crystal	symmetry	case	observed	method	remark	result
Sc₂Ge₂Se₅	Cm, No. 8	-	-	GGA-PBEsol	doubtful	hole effective mass (harmonic mean over directions) 0.331 m0
Pb6STe2Se3	C2/m	-	-	r²SCAN	-	average volume per atom 30.7 Å³/atom
Sn2Sb2Se5	P-3m1	neutral Se-on-Sb antisite, 36-atom cell, from the pure elements	-	r²SCAN	doubtful: it includes the strain energy of another functional's geometry	ΔEf 1.17 eV
CaAgCu₄	I-4m2, No. 119	-	-	HSE	-	average volume per atom 15.7 Å³/atom
V₂W₅	C2/m, No. 12	(001) facet, film thickness 20.6 Å	-	GGA-PBEsol	-	γ_surf 4.07 J/m²
Sr₄Mg₃Zn₂	C2/m, No. 12	(110) facet, film thickness 12.8 Å	-	GGA-PBEsol	-	calculated energy gap 0.00 eV
Sr₂GdO₄	Pbam, No. 55	(010) facet, film thickness 5.0 Å	-	HSE	-	ionisation energy 4.35 eV
La₂FeSnO₆	R-3, No. 148	-	-	r²SCAN	not the ground state	calculated maximum bandgap in the neighbourhood of the Fermi energy 1.151 eV; calculated E_LUMO − E_HOMO 0.856 eV
LaNi₂Al₅	Immm, No. 71	-	-	BLYP	-	D(E) averaged from about 0.4 eV below to about 0.4 eV above EF 0.357 states/eV per atom
Nb₄V₂C₃	-	thin film exposing the (10-10) face, approximately 9 Å in thickness, {11-20}-oriented in the parent hexagonal frame, hafnium in place of the outermost niobium	-	HISS	-	calculated energy gap 0.00 eV
YAsO	Imm2, No. 44	(100) facet, film thickness 3.9 Å	-	SG4	-	ionisation energy 3.89 eV
InGeTe	R-3m, No. 166	two-dimensional crystal, 2 layers thick	-	HSE12	-	calculated energy gap 0.60 eV
Pb₂CdSeTe₂	C2/m, No. 12	(110) facet, film thickness 4.2 Å	-	r²SCAN	-	ionisation energy 5.02 eV
chalcopyrite MgSiAs₂	-	Te at the Mg position (Te_{Mg}), 1 in every 10 substituted	undoped MgSiAs2 (I-42d): band gap = 1.83 eV	HSE	-	calculated maximum bandgap in the neighbourhood of the Fermi energy 1.400 eV; calculated E_LUMO − E_HOMO 1.400 eV
TlSnGaF₆	P3, No. 143	Ag at the Sn position (Ag_{Sn}), 1 in every 6 substituted	-	HSE	-	calculated maximum bandgap in the neighbourhood of the Fermi energy 2.714 eV; calculated E_LUMO − E_HOMO 1.987 eV; cell spin magnetic moment 1 μ_B; maximum spin magnetic moment on a single atom 0.240 μ_B
In₃Ga₃As₅Sb	Pmm2, No. 25	Zn at the In position (Zn_{In}) (next to 4 As), 1 in every 6 substituted	-	PBEsol+D3	doubtful: it includes the strain energy of another functional's geometry	energy of substitution 0.32 eV
Pt₄Ni₂GeSi₂	Pm, No. 6	Sb at the Si position (Sb_{Si}) (site 2 of 2), 1 in every 8 substituted	-	r²SCAN	-	a-axis lattice constant 6.309 angstrom; b-axis length 3.604 angstrom; c-axis length 6.421 angstrom; ⟨dNN⟩ (dopant site, 9-fold coordination) 2.638 angstrom; per-atom volume change ΔV/V0 2.541 %
PtCu₂	P-3m1, No. 164	(11-20) facet, film thickness 5.3 Å	-	HSE	-	work function φ 4.63 eV
NiSnSb₂	P3m1, No. 156	(11-20) facet, film thickness 4.1 Å	-	PBEsol+DMFT	-	largest local d moment surviving at long times in the paramagnet 0.053 μ_B; largest instantaneous d-shell magnetic moment 0.965 μ_B; mass enhancement m*/m 1.087
Pd₄Au₂Cu₅	C2/m, No. 12	-	-	PET-OMat-S (machine-learned potential)	without LO-TO splitting	highest-frequency Γ mode without LO–TO splitting 200 cm⁻¹
ZnTa2O6	C2/m	-	-	LDA	doubtful: it includes the strain energy of another functional's geometry	E_form -2.80 eV atom⁻¹
HfSn₂PtS₈	P3m1, No. 156	neutral Sn vacancy (V_{Sn}) (site 1 of 2), 36-atom supercell, referenced to the pure elements	-	HSE	doubtful: it includes the strain energy of another functional's geometry	ΔEf 3.18 eV
Ca₂PtAu	Fm-3m, No. 225	-	-	r²SCAN	-	D(E) averaged from about 0.4 eV below to about 0.4 eV above EF 0.447 states/eV per atom
Ru₂Co₂CuAl₅	P4/mmm, No. 123	-	-	SevenNet-l3i5 (machine-learned potential)	-	elastic stiffness constant C44 65.69 GPa; Poisson's ratio νH in the Hill approximation 0.337; polycrystalline P-wave velocity 6.011 km/s; polycrystalline transverse sound velocity 2.981 km/s; ΘD (elastic) 426.1 K
HfSi₂	C2/c, No. 15	Ca at the Hf position (Ca_{Hf}), 1 in every 10 substituted	-	MS-PBEl	-	D(E) averaged from about 0.4 eV below to about 0.4 eV above EF 0.193 states/eV per atom
Mg₄Cu₅Zn	P4/mmm, No. 123	(110) facet, film thickness 4.4 Å	-	r²SCAN	-	⟨dNN⟩ 2.540 angstrom; geometric slab thickness excluding atomic radii 3.181 angstrom; separation of the closest pair of atoms 2.496 angstrom
InBi₄Se₇	P-3m1, No. 164	neutral In self-interstitial (Inᵢ), 36-atom supercell, referenced to the pure elements	-	rVV10	-	ΔEf 0.63 eV
Ti₅MoCu₂	I4/mmm, No. 139	-	-	EAM (force field)	-	K0 118 GPa
TaNb₃W₃Mo	R3m, No. 160	neutral Nb vacancy (V_{Nb}) (next to 3 Mo, 6 Nb, 1 Ta and 4 W), 32-atom supercell	-	WC	-	D(E) averaged from about 0.4 eV below to about 0.4 eV above EF 0.773 states/eV per atom
V4MoPt5	P4/mmm	-	-	GGA-PBEsol	-	minimum optical phonon frequency ω_min at the Γ point (imaginary modes negative) 53.39 cm⁻¹
LaSc₂NO₂	P-3m1, No. 164	neutral Sc vacancy (V_{Sc}), 24-atom supercell, referenced to the pure elements	-	PET-OMat-S (machine-learned potential)	-	ΔEf 3.69 eV
HfAuZn₄	P6/mmm, No. 191	(11-20) facet, film thickness 8.6 Å	-	HISS	doubtful: it includes the strain energy of another functional's geometry	γ_surf 1.36 J/m²